Computed values

| Formula | Symmetry | System | experiment | Functional | Volume [Å³ per atom] |
|---|---|---|---|---|---|
| Th2In | I4/mcm | - | - | PBEsol | 29.4 |
| InB5N6 | P-62m | - | - | LDA | 9.8 |
| silver chromium disulfide | R3m | under uniaxial strain of +1.5% in the [1-100] direction | unstrained AgCrS2 (R3m): volume 17.93 Å³/atom (4 K, diffraction) | PBEsol | 17.5 |
| InAlO3 | R3c | biaxial ε∥ = +1.5%, (0001) plane | - | PBEsol | 10.4 |
| NbCr2Si6 | C222 | biaxial ε∥ = +1%, (001) plane | - | PBE | 13.2 |
| Pt2In3Ga | P-4m2 | at 1.5 GPa | - | PET-OMAD-S (machine-learned potential) | 20.3 |
| V2O5 | Cm | - | V2O5 (Pmmn): volume 12.65 Å³/atom (diffraction) | r²SCAN | 12.1 |
| Sr2HfNbO6 | P4/mmm | - | - | PBE | 13.8 |
| SnGeTe2 | Imma | - | - | LDA | 28.0 |
| rock salt titanium nitride | - | - | volume 9.51 Å³/atom (diffraction) | r²SCAN | 9.5 |
| hcp cadmium | P6_3/mmc | - | volume 21.59 Å³/atom (diffraction) | PBE | 22.8 |
| InGaSe2 | P-6m2 | - | - | PET-OMat-S+D3(BJ) (machine-learned potential) | 26.8 |
| ordered AlSe0.875S0.125 | P3m1 | - | - | PET-MAD-S 1.6+D3(BJ) (machine-learned potential) | 24.5 |
| FeCoNi2 | Cmmm | - | - | PBE | 11.1 |
| Sc2GaAlO6 | P-6m2 | under uniaxial strain of +2.4% in the [11-20] direction | - | MACE-MPA-0 (machine-learned potential) | 11.1 |
| Cu2BiCl | R3m | - | - | PBE | 22.6 |